Simulation summary

In experiments on unstrained C (Fd-3m), the volume is 5.67 Å³/atom (323 K, diffraction).
Q: What does PBE+D3 give for diamond (carbon) (-1% equibiaxial strain in (001))?
A: The cell volume per atom is 5.6 Å³ per atom.

Task: estimate the PBE+U result for Sr2MgMn2F10 in C2/m.
Answer: cell volume per atom 13.9 Å³ per atom

Q: What does SevenNet-0 (machine-learned potential) give for Al6P5As in P3m1?
A: The cell volume per atom is 21.3 Å³ per atom.

As measured, unstrained Li3Sb (Fm-3m) has a volume of 17.75 Å³/atom (diffraction).
Q: What does PBE give for cubic lithium antimonide (-1.2% equibiaxial strain in (111))?
A: The cell volume per atom is 17.2 Å³ per atom.